At the r2SCAN level, La2MgIn (space group #225) shows a volume of 31.1 Å³ per atom.
At the r2SCAN level, CaZrIr (space group #129) shows a volume of 24.7 Å³ per atom.
According to r2SCAN+U, MnIn(BO3)2 (space group #2) has a volume of 9.8 Å³ per atom.
According to r2SCAN+rVV10, Na2ZnSn2S6 (space group #43) has a volume of 25.1 Å³ per atom. Measurements on it find a volume of 25.28 Å³/atom (293 K, diffraction).
According to r2SCAN, Sc4AgP (space group #216) has a volume of 20.4 Å³ per atom.
According to r2SCAN, Hf2Au6In (space group #12) has a volume of 18.6 Å³ per atom.
At the r2SCAN+rVV10 level, C32H30N4O10 (space group #2) shows a volume of 9.2 Å³ per atom.
At the r2SCAN level, Nb5Mo4Cr (space group #123) shows a volume of 16.3 Å³ per atom.
According to r2SCAN+rVV10, KCuSe3 (space group #15) has a volume of 24.0 Å³ per atom.
According to r2SCAN, V4GeC2 (space group #166) has a volume of 11.5 Å³ per atom.
According to r2SCAN+rVV10, Tl2Ag2GeTe4 (space group Fmm2) has a volume of 29.6 Å³ per atom.
According to r2SCAN, ZrCr2Al5 (space group #139) has a volume of 15.8 Å³ per atom.
According to r2SCAN, La2YAu3 (space group #65) has a volume of 25.5 Å³ per atom.
At the r2SCAN level, Mg4RhPt (space group C2/m) shows a volume of 17.2 Å³ per atom.
At the r2SCAN level, Na2CaPaS4 (space group #10) shows a volume of 23.6 Å³ per atom.
According to r2SCAN+rVV10, monoclinic TlGaS2 (space group C2/c) has a volume of 24.6 Å³ per atom.
At the r2SCAN+rVV10 level, La4PtPSe2 (space group #10) shows a volume of 28.0 Å³ per atom.
According to r2SCAN, PdSbF6 (space group #225) has a volume of 18.5 Å³ per atom.
According to r2SCAN+rVV10, Ba3PdAs (space group #14) has a volume of 36.2 Å³ per atom.
According to r2SCAN+rVV10, Sn4AsTe3 (space group #123) has a volume of 29.5 Å³ per atom.
At the r2SCAN level, ScCu2Au (space group #59) shows a volume of 15.2 Å³ per atom.
According to r2SCAN, LaCo2Ge (space group #194) has a volume of 19.2 Å³ per atom.
At the r2SCAN level, Sc12AgAl3 (space group #123) shows a volume of 21.9 Å³ per atom.
According to r2SCAN, VFeRuGe (space group F-43m) has a volume of 12.9 Å³ per atom.